AlInO₃ (space group P6₃/mmc, hexagonal) | PBE | formation enthalpy -2.23 eV per atom
Ba2TiPbO6 (space group P4mm) | PBEsol | formation enthalpy -2.49 eV per atom
Co₂Mo (space group Fd-3m, cubic) | RPBE (remark: doubtful: it includes the strain energy of another functional's geometry) | formation enthalpy 0.10 eV per atom
Cd₃S₂Te (space group P3m1, trigonal) | r²SCAN (remark: doubtful: it includes the strain energy of another functional's geometry) | formation enthalpy -0.69 eV per atom
Pb2RuNbO6 (space group P4/mmm) | PBEsol (remark: doubtful: it includes the strain energy of another functional's geometry) | formation enthalpy -1.68 eV per atom
NWZr (space group Cm, monoclinic) | vdW-DF-C09 | formation enthalpy -1.06 eV per atom
CaGa2 (space group P6/mmm), started as P-3m1 | PET-MAD-S 1.6 (machine-learned potential) (remark: doubtful: it relaxed to a cell whose proportions differ from the given one's by over 8%) | formation enthalpy -0.60 eV per atom; vs experimental value: CaGa2 (P63/mmc): formation enthalpy -116 kJ/mol, or -0.402 eV per atom (give or take 0.05, at 298 K, by liquid-gallium solution calorimetry)
HoTiCo11 (space group Imm2) | PBE | formation enthalpy -0.14 eV per atom
HgO₈V₃Y (space group Cmc2₁, orthorhombic) | PBE+U | formation enthalpy -2.48 eV per atom
AlC₃Ta₂ (space group Cmcm, orthorhombic) | PBE (remark: doubtful: it includes the strain energy of another functional's geometry) | formation enthalpy -0.38 eV per atom
Ga₂In₂Sr (space group Imm2, orthorhombic) | LDA (remark: doubtful: it includes the strain energy of another functional's geometry) | formation enthalpy -0.35 eV per atom
SrYbMg4Sb4 (space group P2/m) | PBEsol | formation enthalpy -0.72 eV per atom
Al₂AsP (space group R3m, rhombohedral) | SCAN (remark: doubtful: it includes the strain energy of another functional's geometry) | formation enthalpy -0.66 eV per atom
tin dioxide (space group Fd-3m, cubic) | PBEsol | formation enthalpy -1.16 eV per atom; vs experimental value: SnO2 (cassiterite, P42/mnm): formation enthalpy -580.8 kJ/mol, or -2.007 eV/atom (298.15 K)
ZnBi2SnO6 (space group Cm) | PBEsol (remark: doubtful: it includes the strain energy of another functional's geometry) | formation enthalpy -1.41 eV per atom
CHfNZr (space group P4/mmm, tetragonal) | PBE | formation enthalpy -1.51 eV per atom
Al₂GaN₃ (space group Cm, monoclinic), Cm atomic arrangement with 44% mixed pairs | PET-MAD-S 1.6 (machine-learned potential) | formation enthalpy -1.32 eV per atom
CdH₂O₄Si (space group Pm, monoclinic) | PBEsol | formation enthalpy -1.68 eV per atom
SeSr₄Te₃ (space group Pm-3m, cubic) | PBEsol | formation enthalpy -1.79 eV per atom
AlFe₆SbZr₄ (space group P-3m1, trigonal), ferromagnetic configuration | LAK (remark: doubtful: it includes the strain energy of another functional's geometry) | formation enthalpy -0.13 eV per atom
C₂SiTa₂Ti (space group P-3m1, trigonal) | PBE (remark: doubtful: it includes the strain energy of another functional's geometry) | formation enthalpy -0.61 eV per atom
RuCo11 (space group Pmm2) | r²SCAN (remark: doubtful: it includes the strain energy of another functional's geometry) | formation enthalpy 0.06 eV per atom
BeCdSeTe (space group P3m1, trigonal) | PBEsol (remark: doubtful: it includes the strain energy of another functional's geometry) | formation enthalpy -0.45 eV per atom
HfNbO₈V₂ (space group C2/m, monoclinic), ferromagnetic configuration | LDA | formation enthalpy -3.12 eV per atom